Calculations on BN (F-43m) with PET-MAD-S 1.6 (machine-learned potential) yield a mean lattice thermal conductivity at 300 K of 835.9 W/(m K) and a mean lattice thermal conductivity at 300 K with a single isotope of each element of 1662 W/(m K). Experiment gives it a thermal conductivity of 6 W/(cm K) (cubic, 300 K). With PET-OMAD-S (machine-learned potential), we obtain for zinc-blende AlAs (F-43m) a mean lattice thermal conductivity at 300 K of 63.84 W/(m K) and a mean lattice thermal conductivity at 300 K with a single isotope of each element of 63.84 W/(m K). Experimentally, it has a thermal conductivity of 0.91 W/(cm K), or 91 W/(m K). With PBEsol, we obtain for zincblende CdTe a mean lattice thermal conductivity at 300 K of 6.212 W/(m K) and a mean lattice thermal conductivity at 300 K with a single isotope of each element of 6.363 W/(m K). In experiments on it, the thermal conductivity is 0.06 W/(cm K) (zincblende). With PET-OMat-S+D3(BJ) (machine-learned potential), we obtain for CdS (P63mc) a mean lattice thermal conductivity at 300 K of 9.868 W/(m K), a lattice thermal conductivity across the c axis at 300 K of 10.02 W/(m K), a lattice thermal conductivity along the c axis at 300 K of 9.566 W/(m K) and a mean lattice thermal conductivity at 300 K with a single isotope of each element of 10.35 W/(m K). In the lab, CdS (greenockite, P63mc) shows a thermal conductivity of 14 W/(m K) (in the basal plane). In the lab, CdS (phase not stated) shows a thermal conductivity of 0.2 W/(cm K) (along c, 300 K, lattice part). In the lab, CdS (wurtzite, P63mc) shows a thermal conductivity of 0.16 W/(cm K) (298 K). With PET-OMat-S (machine-learned potential), we obtain for delafossite CuGaO<sub>2</sub> (R-3m, no. 166) a mean lattice thermal conductivity at 300 K of 18.34 W/(m K), a lattice thermal conductivity across the c axis at 300 K of 13.86 W/(m K), a lattice thermal conductivity along the c axis at 300 K of 27.29 W/(m K) and a mean lattice thermal conductivity at 300 K with a single isotope of each element of 18.57 W/(m K). With PBEsol, we obtain for rock-salt SrTe (Fm-3m) a mean lattice thermal conductivity at 300 K of 9.230 W/(m K) and a mean lattice thermal conductivity at 300 K with a single isotope of each element of 9.524 W/(m K). Calculations on beta-cristobalite O<sub>2</sub>Si (I-42d, no. 122) (at p = 8 GPa) with PET-OMat-S (machine-learned potential) yield a mean lattice thermal conductivity at 300 K of 36.38 W/(m K), a lattice thermal conductivity across the c axis at 300 K of 37.59 W/(m K), a lattice thermal conductivity along the c axis at 300 K of 33.98 W/(m K) and a mean lattice thermal conductivity at 300 K with a single isotope of each element of 36.59 W/(m K). In the lab, O2Si (amorphous, fused silica) at ambient pressure shows a thermal conductivity of 1.4 W/(m K) (bulk). In the lab, O2Si (quartz, P3121) at ambient pressure shows a thermal conductivity of 7.24 W/(m K) (single crystal, in the basal plane, 273 K). In the lab, O2Si (α) at ambient pressure shows a thermal conductivity of 12 W/(m K) (along c, 300 K). With PET-OMat-S (machine-learned potential), we obtain for ordered In<sub>0.5</sub>Al<sub>0.5</sub>P (P-4m2, no. 115) (uniaxial [100] strain of -2.4%) a mean lattice thermal conductivity at 300 K of 33.78 W/(m K), a lattice thermal conductivity across the c axis at 300 K of 37.59 W/(m K), a lattice thermal conductivity along the c axis at 300 K of 26.14 W/(m K) and a mean lattice thermal conductivity at 300 K with a single isotope of each element of 33.87 W/(m K). With PET-OMAD-S (machine-learned potential), we obtain for diamond (C) (-0.8% equibiaxial strain in (001)) a mean lattice thermal conductivity at 300 K of 2193 W/(m K), a lattice thermal conductivity across the c axis at 300 K of 2186 W/(m K), a lattice thermal conductivity along the c axis at 300 K of 2209 W/(m K) and a mean lattice thermal conductivity at 300 K with a single isotope of each element of 2928 W/(m K). Experimentally, unstrained C (Fd-3m) has a thermal conductivity of 2200 W/(m K) (300 K). Experimentally, unstrained C (diamond, Fd-3m) has a thermal conductivity of 2000 W/(m K). Calculations on Nowotny–Juza AsLiMg (at p = 20 GPa) with PET-OMat-S (machine-learned potential) yield a mean lattice thermal conductivity at 300 K of 47.74 W/(m K) and a mean lattice thermal conductivity at 300 K with a single isotope of each element of 48.91 W/(m K). Calculations on ordered ZnS<sub>0.5</sub>Te<sub>0.5</sub> (P3m1, no. 156) (at p = 0.5 GPa) with PET-OMat-S+D3(BJ) (machine-learned potential) yield a mean lattice thermal conductivity at 300 K of 7.284 W/(m K), a lattice thermal conductivity across the c axis at 300 K of 7.814 W/(m K), a lattice thermal conductivity along the c axis at 300 K of 6.223 W/(m K) and a mean lattice thermal conductivity at 300 K with a single isotope of each element of 7.517 W/(m K). With PET-OMAD-S (machine-learned potential), we obtain for GaAlN2 (P3m1) (+2% biaxial strain in the (0001) plane) a mean lattice thermal conductivity at 300 K of 135.9 W/(m K), a lattice thermal conductivity across the c axis at 300 K of 155.8 W/(m K), a lattice thermal conductivity along the c axis at 300 K of 96.20 W/(m K) and a mean lattice thermal conductivity at 300 K with a single isotope of each element of 142.9 W/(m K). With PET-OMAD-S+D3(BJ) (machine-learned potential), we obtain for wurtzite CGe (at p = 1.5 GPa) a mean lattice thermal conductivity at 300 K of 267.0 W/(m K), a lattice thermal conductivity across the c axis at 300 K of 274.0 W/(m K), a lattice thermal conductivity along the c axis at 300 K of 252.9 W/(m K) and a mean lattice thermal conductivity at 300 K with a single isotope of each element of 937.3 W/(m K). Calculations on zincblende TeZn with PBEsol yield a mean lattice thermal conductivity at 300 K of 22.33 W/(m K) and a mean lattice thermal conductivity at 300 K with a single isotope of each element of 23.61 W/(m K). In experiments on it, the thermal conductivity is 0.18 W/(cm K) (cubic, 300 K). With PET-OMat-S (machine-learned potential), we obtain for LiBaF3 (Pm-3m) (at 2 GPa) a mean lattice thermal conductivity at 300 K of 2.765 W/(m K) and a mean lattice thermal conductivity at 300 K with a single isotope of each element of 2.779 W/(m K). Calculations on ordered Sc<sub>0.5</sub>In<sub>0.5</sub>N (P3m1, no. 156) with PET-OMat-S (machine-learned potential) (remark: doubtful) yield a mean lattice thermal conductivity at 300 K of 38.83 W/(m K), a lattice thermal conductivity across the c axis at 300 K of 48.05 W/(m K), a lattice thermal conductivity along the c axis at 300 K of 20.40 W/(m K) and a mean lattice thermal conductivity at 300 K with a single isotope of each element of 38.95 W/(m K). With PET-MAD-S 1.6 (machine-learned potential), we obtain for smithsonite (ZnCO3) (R-3c) a mean lattice thermal conductivity at 300 K of 4.745 W/(m K), a lattice thermal conductivity across the c axis at 300 K of 4.597 W/(m K), a lattice thermal conductivity along the c axis at 300 K of 5.040 W/(m K) and a mean lattice thermal conductivity at 300 K with a single isotope of each element of 4.816 W/(m K). Experiment gives it a thermal conductivity of 2.56 W/(m K) (smithsonite, 298 K), a thermal conductivity of 3.31 W/(m K) (polycrystal, 99% dense, 308 K, measured on a machined disk) and a thermal conductivity of 3.43 W/(m K) (polycrystal, 97% dense, 308 K, steady state). Calculations on zinc-blende InP (F-43m) (-1% biaxial strain in the (111) plane) with PET-OMat-S (machine-learned potential) yield a mean lattice thermal conductivity at 300 K of 64.81 W/(m K), a lattice thermal conductivity across the c axis at 300 K of 63.73 W/(m K), a lattice thermal conductivity along the c axis at 300 K of 66.96 W/(m K) and a mean lattice thermal conductivity at 300 K with a single isotope of each element of 65.45 W/(m K). When InP (F-43m) is measured, the thermal conductivity is 0.68 W/(cm K) (300 K, n-type). When unstrained InP (F-43m) is measured, the thermal conductivity is 68 W/(m K) (300 K, handbook value). Calculations on InAlN2 (P3m1) with PET-OMAD-S (machine-learned potential) yield a mean lattice thermal conductivity at 300 K of 78.36 W/(m K), a lattice thermal conductivity across the c axis at 300 K of 87.02 W/(m K), a lattice thermal conductivity along the c axis at 300 K of 61.02 W/(m K) and a mean lattice thermal conductivity at 300 K with a single isotope of each element of 79.26 W/(m K). With PET-OMAD-S+D3(BJ) (machine-learned potential), we obtain for wurtzite OZn (uniaxial [0001] strain of -1%) a mean lattice thermal conductivity at 300 K of 41.35 W/(m K), a lattice thermal conductivity across the c axis at 300 K of 38.72 W/(m K), a lattice thermal conductivity along the c axis at 300 K of 46.62 W/(m K) and a mean lattice thermal conductivity at 300 K with a single isotope of each element of 45.92 W/(m K). Measurements on unstrained OZn (P63mc) find a thermal conductivity of 54 W/(m K) (single crystal, along c, 300 K). Measurements on unstrained OZn (wurtzite, P63mc) find a thermal conductivity of 0.54 W/(cm K) (approximate value) and a thermal conductivity of 60 W/(m K) (in the basal plane). Calculations on ordered Mg<sub>0.5</sub>Cd<sub>0.5</sub>S (P3m1, no. 156) (uniaxial [0001] strain of +3%) with PET-OMAD-S+D3(BJ) (machine-learned potential) yield a mean lattice thermal conductivity at 300 K of 10.30 W/(m K), a lattice thermal conductivity across the c axis at 300 K of 10.96 W/(m K), a lattice thermal conductivity along the c axis at 300 K of 8.980 W/(m K) and a mean lattice thermal conductivity at 300 K with a single isotope of each element of 10.61 W/(m K). With PET-OMAD-S+D3(BJ) (machine-learned potential), we obtain for 6H-CSi (+0.8% equibiaxial strain in (11-20)) a mean lattice thermal conductivity at 300 K of 393.6 W/(m K), a lattice thermal conductivity across the c axis at 300 K of 446.0 W/(m K), a lattice thermal conductivity along the c axis at 300 K of 288.8 W/(m K) and a mean lattice thermal conductivity at 300 K with a single isotope of each element of 442.5 W/(m K). As measured, CSi (6H, P63mc) has a thermal conductivity of 4.9 W/(cm K) (293 K, doping 1e17 cm-3). As measured, unstrained CSi (6H, P63mc) has a thermal conductivity of 490 W/(m K) (single crystal, in the basal plane, 300 K, high purity) and a thermal conductivity of 273 W/(m K) (single crystal, along c, 300 K, semi-insulating). Calculations on zinc-blende ZnSe (F-43m) (+0.8% biaxial strain in the (001) plane) with PBEsol yield a mean lattice thermal conductivity at 300 K of 18.49 W/(m K), a lattice thermal conductivity across the c axis at 300 K of 18.89 W/(m K), a lattice thermal conductivity along the c axis at 300 K of 17.71 W/(m K) and a mean lattice thermal conductivity at 300 K with a single isotope of each element of 19.46 W/(m K). In the lab, unstrained ZnSe (cubic, F-43m) shows a thermal conductivity of 18 W/(m K) (single crystal). In the lab, unstrained ZnSe (sphalerite, F-43m) shows a thermal conductivity of 19 W/(m K). With PET-OMat-S (machine-learned potential), we obtain for 2H-LiNbS<sub>2</sub> (at p = 3 GPa) a mean lattice thermal conductivity at 300 K of 13.78 W/(m K), a lattice thermal conductivity across the c axis at 300 K of 18.44 W/(m K), a lattice thermal conductivity along the c axis at 300 K of 4.446 W/(m K) and a mean lattice thermal conductivity at 300 K with a single isotope of each element of 13.99 W/(m K).